Computed values

GGA-PBE predicts that the (001) face of copper diphosphide (P21/c, No. 14) (film thickness 6.8 Å) (remark: doubtful: it includes the strain energy of another functional's geometry) has an E_surf of 1.17 J/m^2.
GGA-PBEsol gives the (001) face of rutile tin(IV) oxide (P42/mnm, No. 136) (film thickness 8.1 Å) a computed energy band gap of 0.44 eV. In experiments on bulk SnO2 (P42/mnm), the band gap is 3.6 eV (300 K, optical).
GGA-PBE predicts that the (11-20) surface of HgZnTe2 (R3m) (11.3 Å film) has an E_surf of 0.14 J/m^2.
r²SCAN gives the (001) face of scheelite-type silver(I) perrhenate (film thickness 8.7 Å) a mean nearest-neighbour (NN) spacing of 1.874 Å, a film thickness (nucleus to nucleus) of 7.834 Å and a minimum interatomic distance of 1.733 Å.
r²SCAN predicts that the (010) face of Hf3CoPd2Ge3 (Amm2, No. 38) (film thickness 17.7 Å) has an electronic density of states near the Fermi level (within about 0.2 eV) of 0.477 states/eV per atom.
PBE+D3(BJ) predicts that a sheet of tantalum disulphide (R-3m, No. 166) (4 ML) has an energy of cleavage of 0.63 J/m^2.
DFT-LDA gives the (100) face of CGeSi4 (Imm2, No. 44) (film thickness 7.2 Å) a computed energy band gap of 0.00 eV.
PBE+D3(BJ) gives substitutional P on the Se site in TaPt2S4Se2 (P-3m1, No. 164) (1/8 substitution) an electronic density of states near the Fermi level (within about 0.4 eV) of 0.332 states/eV per atom.
PBE+D3(BJ) gives a sheet of HfZrS4 (P2/m, No. 10) (1-layer slab) an EA of 5.27 eV.
r²SCAN gives Sn2W2S4Te3Se (P3m1, No. 156) (remark: doubtful: it includes the strain energy of another functional's geometry) an excess enthalpy over a mechanical mixture of P3m1 SnWS2Se2 and P3m1 SnWS2Te2 of 20.04 meV per atom.
GGA-PBE predicts that the (0001) face of α-quartz silicon(IV) oxide (film thickness 12.7 Å) (remark: doubtful: it includes the strain energy of another functional's geometry) has an E_surf of 2.29 J/m^2. In the lab, SiO2 (quartz, P3121) shows a mean surface energy of 0.78 J/m² (powder).
DFT-LDA gives a sheet of Sn3Ge5S4Se4 (Pm, No. 6) (1-layer slab) an electron effective mass m* of 0.29 mₑ.